Si₆Sn₅Ge (#157); DFT-PBE; shear modulus (VRH average) 38.12 GPa; E_Hill 93.25 GPa; max. Γ phonon freq. (computed cell) 356.2 cm-1; νH 0.223; HV (empirical estimate) 5.756 GPa; vL (polycrystal) 5.005 km s⁻¹
SnHfS₄ (#156), In_Hf defect, sublattice concentration 1/4; DFT (LDA) (remark: doubtful: it includes the strain energy of another functional's geometry); substitution energy E_sub 4.6 eV
W₄S₇Te (#156), Cl_S defect (site 2 of 7), sublattice concentration 1/21; PBE+D3(BJ); unit-cell edge length a 3.194 angstrom; unit-cell parameter c 24.71 angstrom; mean dopant–neighbour distance over the 3 closest atoms 2.536 angstrom; relative variation of the volume per atom 0.382 %
AlBN₂, 2D slab; DFT (LDA); unit-cell edge length a 2.742 angstrom; lattice parameter b 4.955 angstrom; thickness between the outermost atoms 0.000 angstrom
SnSi₇ (#156), neutral V_Sn defect, Si-rich limit, 32-atom supercell; DFT (r2SCAN) (remark: doubtful: it includes the strain energy of another functional's geometry); formation energy E_f 3.1 eV
Zr₃HfSn₂Ba₂O₁₂ (#8); DFT-PBEsol (remark: doubtful); direction-averaged hole mass mh (harmonic mean) 2.274 m_0
cubic ZrN, F_N defect, sublattice concentration 1/16; DFT-PBEsol (remark: doubtful: it includes the strain energy of another functional's geometry); substitution energy E_sub 0.4 eV
4H-Cu(0001) slab (#194), thickness t = 14.7 Å; MS2; WF 4.9 eV [experiment: Cu (Fm-3m): work function = 4.8 eV (photoelectric)]
Ge₅Si₃ (#156), P_Si defect (site 3 of 3), sublattice concentration 1/12; DFT-PBE (remark: doubtful); total spin magnetic moment of the cell 0.178 μB; highest spin moment of any atom 0.013 μB
Al₅Mn₂(100) slab (#127), thickness t = 13.2 Å; DFT (LDA) (remark: doubtful: it includes the strain energy of another functional's geometry); surface energy per unit area 1.9 J/m^2
Ni2ZnGa (P4/mmm), (110) surface, 4.0 Å film; DFT-PBEsol; surface energy per unit area 1.6 J/m^2
ZrHf2C2N (C2); revPBE; density of states N(E) averaged over approximately EF ± 0.4 eV 0.197 states/eV per atom
β-Ag2Te (P21/c), (010) surface, 4.5 Å film; r2SCAN+D4; calculated band gap 0.6 eV [experiment: bulk Ag2Te (α, monoclinic, P21/c): band gap = 0.1 eV]
Ir, film, in (001) orientation,, about 10 Å thick, with platinum in place of the outermost iridium; DFT-PBE; calculated band gap 0.0 eV
Zn₅MgO₆ (#8); HSE06@PBE; calculated width of the largest electronic gap close to EF 2.942 eV; calculated HOMO-LUMO energy gap ΔEHL 2.942 eV
NiPtSi₂(100) slab (#31), thickness t = 7.0 Å; rVV10; density of states N(E) averaged over approximately EF ± 0.2 eV 0.434 states/eV per atom
face-centered cubic Ru; DFT-PBEsol; volume 13 Å^3/atom [experiment: Ru (P63/mmc): volume = 13.55 Å³/atom (diffraction)]
GaAlPSb (P3m1); PET-OMat-S (machine-learned potential); minimum optical phonon frequency ω_min at the Γ point (imaginary modes negative) 52.91 cm-1
LaNi2SnSi (I4mm), (100) surface, 6.4 Å film; DFT (r2SCAN); density of states N(E) averaged over approximately EF ± 0.2 eV 0.737 states/eV per atom
AlScN₂(110) slab (#123), thickness t = 12.9 Å; DFT (r2SCAN); calculated minimum direct band gap 1.621 eV
cristobalite SiO₂(001) slab (#92), thickness t = 8.5 Å; HSE06@PBE; electron affinity 3.6 eV [experiment: SiO2 (amorphous): electron affinity = 0.9 eV (300 K, approximate)]
In₂CuO₄ (#227), neutral Inᵢ defect, simulation box of 28 atoms; HSEsol; total spin magnetic moment of the cell 1.067 μB; highest spin moment of any atom 0.509 μB
chalcopyrite CdGeAs₂(110) slab, thickness t = 4.2 Å; HSE06+D3(BJ); E_vac − E_VBM 5.7 eV
3R-WS2 (R3m), sheet, 3 layers; rev-vdW-DF2 (remark: doubtful); electron affinity 4.1 eV